DFT results

Task: estimate the PBEsol result for SiC (P6̄m2, No. 187).
Answer: volume 8.9 A^3/atom
As measured, SiC (R3m) has a volume of 10.33 Å³/atom (diffraction).

Task: estimate the PBE+D3(BJ) result for CsK₃Cl₄ (R3̄m, No. 166) (-2.4% uniaxial strain along [11-20]).
Answer: harmonic mean of the directional hole effective masses 1.861 m₀

Q: What does PBE give for TlFeO₃ (R3̄c, No. 167) (-1% biaxial strain in the (10-10) plane)?
A: The total magnetic moment per atom is 0.60 μB/atom.

Q: What does rev-vdW-DF2 give for NbWSe₄ (P3̄m1, No. 164) (on the lattice of NbWS4) (remark: doubtful)?
A: The DOS within ~0.4 eV of E_F is 0.402 states/eV per atom.

Task: estimate the PBEsol+D3 result for CsCl-type CsBr (Pm-3m) (at 1 GPa).
Answer: theoretical electronic band gap 4.92 eV
Measurements on CsBr (CsCl type, Pm-3m) at ambient pressure find a band gap of 7.3 eV (mostly low-temperature values).

Q: What does PBE give for Ba₃ZrSn₂O₉ (P4/mmm, No. 123) (-1.2% biaxial strain in the (001) plane) (remark: without LO-TO splitting)?
A: The highest optical phonon frequency at Γ is 665 cm⁻¹.

Q: What does revTPSS give for Ca₄Te₃Se (Pm3̄m, No. 221) (remark: doubtful: it includes the strain energy of another functional's geometry)?
A: The formation energy per atom is -1.82 eV atom⁻¹.

Q: What does WC give for a nanosheet of GaAs?
A: The theoretical electronic band gap is 0.00 eV.

Task: estimate the PBEsol+SOC result for CuCd (Pm-3m).
Answer: DOS within ~0.2 eV of E_F 0.256 states/eV per atom and average band velocity magnitude at E_F 13.87 10⁵ m/s

Task: estimate the PBE result for GaInN₂ (C2/m, No. 12).
Answer: density ρ 7.484 g/cm³, average distance from each atom to its closest neighbor 2.100 Å, a-axis lattice constant 16.72 Å, b 3.196 Å, unit-cell parameter c 5.592 Å and angle β between the conventional lattice vectors a and c 108.7 °

Q: What does PBEsol give for layered LiCoO2 (R-3m) (+4.5% uniaxial strain along [0001], other dimensions held)?
A: The average distance from each atom to its closest neighbor is 1.972 Å, the shortest O nearest-neighbour distance is 1.917 Å and the longest O–X distance (X = first-shell neighbor) is 2.136 Å.

Q: What does HSE06 give for cubic diamond (C)?
A: The theoretical direct gap E_g,dir is 6.981 eV.
As measured, it has a smallest direct gap of 7.0 eV (diamond, approximate, optical spectrum threshold).